Calculated properties

Within SCAN0, AgAlGeS4 in I-4, tetragonal (-1% uniaxial strain along [001]) is found to have a calculated minimum direct band gap of 4.336 eV and a median optical transition energy of 7.885 eV. Within DD-RSH-CAM, ordered Zr0.5Ti0.5PdSi in P-4m2, tetragonal is found to have a calculated minimum direct band gap of 0.799 eV. Within hybrid DFT (HSE06), ordered Cd0.5Mg0.5S in Cmc21, orthorhombic is found to have a calculated minimum direct band gap of 2.230 eV. GeSb2S4 in R3m, rhombohedral (-0.8% biaxial strain in the (0001) plane) was studied in DFT-LDA, where its calculated minimum direct band gap equals 0.222 eV. Li3AgH4Se4 in P2, monoclinic was studied in DFT (r2SCAN), where its calculated minimum direct band gap equals 2.679 eV. Within hybrid DFT (HSE06), CuBSSe in Cc, monoclinic (at 4 GPa) is found to have a calculated minimum direct band gap of 2.287 eV and a hole eff. mass (directional harmonic avg.) of 0.370 m_0. Experimentally, CdTiO3 (R-3) has a band gap of 4.03 eV (film, 174.85 nm, UV-Vis transmission). ilmenite CdTiO3 (at 6 GPa) was studied in HSEsol, where its calculated minimum direct band gap equals 4.752 eV. CsSbTe2 in R3m, rhombohedral (+3.6% shear strain between [0001] and [11-20]) was studied in r²SCAN+D3(BJ), where its calculated minimum direct band gap equals 1.384 eV. Within GW (G₀W₀@PBEsol), Pb3Zn4S7 in Cm is found to have a calculated minimum direct band gap of 2.001 eV. Within vdW-DF3-opt1, BeCd4S5 in I-4, tetragonal is found to have a calculated minimum direct band gap of 1.411 eV. Experimentally, BN (hexagonal (layered), P63/mmc) has a smallest direct gap of 6.42 eV (film, 300 K, photocurrent excitation spectroscopy). Within hybrid DFT (HSE06), BN in P-6m2, hexagonal (+1% uniaxial strain along [1-100]) is found to have a calculated minimum direct band gap of 5.814 eV. C4H9PO4S in Pc, monoclinic (+1% uniaxial strain along [001]) was studied in r²SCAN0, where its calculated minimum direct band gap equals 6.420 eV.